Simulation summary

formula  symmetry  measured  theory  computed band gap [eV]
Co$_2$SrO$_4$  #59  -  HSE  4.0
Zn$_2$SrP$_2$  #164  band gap = 1.7 eV (powder, diffuse reflectance)  HSE  1.5
potassium oxalate  #55  -  HSE  4.4
LiNb2O5  Cmcm  -  HSE  0.6
Al$_7$GaN$_8$  #8  -  HSE  5.2
Bi$_2$Y$_3$Se  #164  -  r²SCAN+rVV10  0.0
zirconium diarsenide  #62  -  HSE  0.0
Nb$_{12}$CoBi$_3$O$_{36}$  #1  -  HSE  2.8
HgCu$_2$SiSeS$_3$  #8  -  DD-r²SCANH with spin-orbit coupling  1.3
Pd$_6$LiTe  #139  -  r²SCAN  0.0
monoclinic zirconium molybdate  #15  -  HSE  4.3
HfSbH  #187  -  HSE06 with spin-orbit coupling  0.0
monoclinic Cu2SiS3  Cc  band gap = 2.56 eV (powder)  an optimally tuned hybrid with spin-orbit coupling  2.6
MgBi$_2$O$_4$  #12  -  G0W0 with spin-orbit coupling  3.5
NbInO$_3$  #12  -  r²SCAN  1.9
chalcopyrite zinc silicon arsenide  -  band gap = 1.74 eV  HSE06 with spin-orbit coupling  1.7
Mg3CdO4  Pmn21  -  HSE  3.7
NaSn2Te3  C2/m  -  r²SCAN+rVV10  0.0
Ta$_4$Ba$_5$O$_{15}$  #164  band gap = 3.9 eV (layered perovskite type, powder)  HSE  4.5
MnFe4SiB2  I4/mcm  -  r²SCAN  0.0
Na$_2$RbBN$_2$  #139  -  HSE  3.2
(NSeS)(NS2)7(AsF6)8  Cm  -  HSE  2.9
HgNa$_2$SiTe$_4$  #5  -  HSE  2.0
In$_2$TeSe$_4$  #12  -  HSE  1.3